{"formula": "HfPt2Cu", "sg": "No. 139", "case": "(100) facet, 7.9 Å thin film", "xc": "GGA-PBEsol", "DOS near EF (about ±0.2 eV) [states/eV per atom]": 0.848}
{"formula": "RuNi2Ga3", "sg": "No. 123", "case": "aluminum-on-nickel substitution (Al_Ni), substituted fraction x = 1/8", "xc": "r²SCAN", "cell length a [angstrom]": 3.033, "lattice parameter c [angstrom]": 8.367, "average distance from the dopant site to its 14 nearest neighbors [angstrom]": 2.748, "per-atom volume change ΔV/V0 [%]": 2.502}
{"formula": "chalcopyrite CuBSe2", "sg": "I-42d", "case": "I substituting for Se, 1 in 16", "xc": "rMS-RPBEl", "remark": "doubtful: it includes the strain energy of another functional's geometry", "energy of substitution [eV]": 2.57}
{"formula": "hexagonal YGaO3", "sg": "No. 185", "case": "phosphorus-on-oxygen substitution (P_O) (site 3 of 4), substituted fraction x = 1/18", "xc": "RS-DDH", "theoretical largest gap near EF [eV]": 2.310, "theoretical occupied-unoccupied gap [eV]": 2.310, "total spin magnetic moment of the cell [μB]": 1, "largest atomic spin magnetic moment [μB]": 0.305}
{"formula": "BaLaAu4", "sg": "No. 119", "case": "copper-on-gold substitution (Cu_Au) (site 1 of 2), substituted fraction x = 1/20", "xc": "PET-MAD-S 1.6 (machine-learned potential)", "energy of substitution [eV]": 0.74}
{"formula": "Ti2ZrMoSe8", "case": "sulfur-on-selenium substitution (S_Se) (next to 1 Mo and 2 Ti) in a sheet, substituted fraction x = 1/16", "xc": "HSE", "DOS near EF (about ±0.4 eV) [states/eV per atom]": 0.162, "spin polarisation in the vicinity of the Fermi level [%]": 70.69, "total spin magnetic moment of the cell [μB]": 4.219, "largest atomic spin magnetic moment [μB]": 1.840}
{"formula": "Rb2AcOsO6", "sg": "Fm-3m", "case": "Cl substituting for O, 16.7% Cl", "xc": "GGA-PBEsol", "DOS near EF (about ±0.4 eV) [states/eV per atom]": 0.648}
{"formula": "SnO2", "sg": "P42/nmc", "experimental value": "SnO2 (P42/mnm): volume 11.91 Å³/atom (diffraction)", "xc": "rigid-ion Morse (force field)", "V/N [Å³ per atom]": 11.8}
{"formula": "Li2UN2", "sg": "No. 164", "case": "neutral lithium vacancy (V_Li), simulation box of 30 atoms", "xc": "HSE", "DOS near EF (about ±0.4 eV) [states/eV per atom]": 0.093, "spin polarisation in the vicinity of the Fermi level [%]": 99.91, "total spin magnetic moment of the cell [μB]": 11, "largest atomic spin magnetic moment [μB]": 1.528}
{"formula": "copper(II) tetracyanidoborate", "sg": "No. 12", "case": "isolated sheet, 1L nanosheet", "xc": "SOGGA", "magnetic moment per atom [Bohr magnetons per atom]": 0.05}
{"formula": "Ge2MgSb7Te14", "sg": "P3m1", "case": "middle pair", "xc": "HSE", "remark": "doubtful: it includes the strain energy of another functional's geometry", "pair interaction energy E_int (negative values indicate attraction) [eV]": 0.097}
{"formula": "Ba3NiO4", "sg": "R-3c", "case": "Ge substituting for Ni, 1 in 4", "xc": "GGA-PBEsol", "theoretical occupied-unoccupied gap [eV]": 0.645}
{"formula": "Nb2WCo9", "sg": "No. 160", "xc": "r²SCAN", "DOS near EF (about ±0.4 eV) [states/eV per atom]": 0.821}
{"formula": "Ti3Cu", "sg": "No. 123", "experimental value": "volume 15.53 Å³/atom (diffraction)", "xc": "GGA-PBEsol", "V/N [Å³ per atom]": 15.2}
{"formula": "Mg2NbPd3", "sg": "No. 123", "case": "(110) facet, 10.3 Å thin film", "xc": "HSE", "theoretical bandgap energy [eV]": 0.00}
{"formula": "HfAuAl", "sg": "No. 216", "case": "neutral aluminum-on-gold antisite defect (Al_Au), simulation box of 48 atoms", "xc": "GGA-PBEsol", "remark": "doubtful: the moment doesn't fit the electron count, so bands are partly filled on this k-mesh", "total spin magnetic moment of the cell [μB]": 1.213, "largest atomic spin magnetic moment [μB]": 0.065}
{"formula": "LaRu2Ge2", "sg": "I4/mmm", "case": "(100) surface, 6.4 Å film", "xc": "GGA-PBEsol", "DOS near EF (about ±0.2 eV) [states/eV per atom]": 0.745}
{"formula": "MgCu2SiS4", "sg": "Pmn21", "case": "Lu substituting for Mg, 1 in 4", "xc": "r²SCAN", "energy of substitution [eV]": 0.60}
{"formula": "Zr8Zn4InGa3", "sg": "No. 71", "xc": "GGA-PBEsol", "V/N [Å³ per atom]": 18.3}
{"formula": "Sr3Mn2O7", "sg": "I4/mmm", "case": "neutral O vacancy (site 3 of 3), 48-atom cell", "xc": "PBEsol+DMFT", "remark": "not the ground state", "largest long-lived d-shell local moment in the paramagnetic state [μB]": 3.623, "maximum equal-time d-shell moment [μB]": 3.763}
{"formula": "Ti13Co2", "sg": "No. 2", "case": "neutral titanium-on-cobalt antisite defect (Ti_Co), supercell of 30 atoms, under titanium-rich conditions", "xc": "r2SCAN+rVV10", "ΔEf [eV]": 1.23}
{"formula": "Pt6Zn2Pb3Sb", "sg": "No. 6", "xc": "r²SCAN", "DOS near EF (about ±0.4 eV) [states/eV per atom]": 0.348, "VRH shear modulus G [GPa]": 37.72, "E_VRH [GPa]": 102.1, "ΔH_mix relative to Pt3ZnSb2 (Cmcm) and Pt3ZnPb2 (Cmcm) [meV atom⁻¹]": -2.855, "Voigt-Reuss-Hill Poisson ratio ν_VRH": 0.354, "longitudinal wave velocity of the polycrystalline aggregate [km s⁻¹]": 3.426}
{"formula": "Cs4KCuO2S", "sg": "No. 123", "xc": "MACE-MPA-0+D3(BJ) (machine-learned potential)", "V/N [Å³ per atom]": 33.4}
{"formula": "chalcopyrite CuBS2", "case": "antimony-on-boron substitution (Sb_B), substituted fraction x = 1/8", "experimental value": "CuBS2 (I-42d): optical gap 3.61 eV (at an unstated temperature, by diffuse reflectance, on a powder)", "xc": "HSE", "theoretical largest gap near EF [eV]": 1.561, "theoretical occupied-unoccupied gap [eV]": 1.561}
{"formula": "Hf2Ti2BiSb", "sg": "No. 107", "xc": "GGA-PBEsol", "softest optical mode frequency at q = 0 (negative if unstable) [cm⁻¹]": 58.57}
{"formula": "CuAlSeTe", "sg": "No. 24", "case": "neutral selenium vacancy (V_Se), simulation box of 32 atoms", "xc": "GGA-PBEsol", "theoretical largest gap near EF [eV]": 0.917, "theoretical occupied-unoccupied gap [eV]": 0.917}
{"formula": "Sr6Au9Ag3Al11Cd", "sg": "No. 3", "xc": "r²SCAN", "cell length a [angstrom]": 6.337, "lattice constant b [angstrom]": 10.72, "lattice parameter c [angstrom]": 10.05}
{"formula": "Ti5NbAl6", "sg": "No. 71", "case": "zinc-on-aluminum substitution (Zn_Al) (next to 4 Al, 2 Nb and 6 Ti), substituted fraction x = 1/18", "xc": "GGA-PBEsol", "DOS near EF (about ±0.4 eV) [states/eV per atom]": 0.813}
{"formula": "La4Al3GaO12", "sg": "No. 2", "xc": "GGA-PBEsol", "density [g/cc]": 6.769, "average nearest-neighbor distance [angstrom]": 2.006, "cell length a [angstrom]": 5.363, "lattice constant b [angstrom]": 5.387, "lattice parameter c [angstrom]": 7.627, "average distance d_avg from Ga to the 6 nearest atoms [angstrom]": 1.962}
{"formula": "copper zinc tin sulfide", "sg": "No. 121", "case": "tantalum-on-copper substitution (Ta_Cu), substituted fraction x = 1/8", "xc": "r2SCAN+rVV10", "theoretical occupied-unoccupied gap [eV]": 0.000}
{"formula": "YNiZn3", "sg": "No. 11", "case": "(010) facet, 8.0 Å thin film", "xc": "HSE12s", "DOS near EF (about ±0.2 eV) [states/eV per atom]": 0.439}
{"formula": "lutetium scandium oxide", "sg": "No. 62", "case": "(100) facet, 5.6 Å thin film", "xc": "r2SCAN+rVV10", "theoretical direct band gap [eV]": 3.258}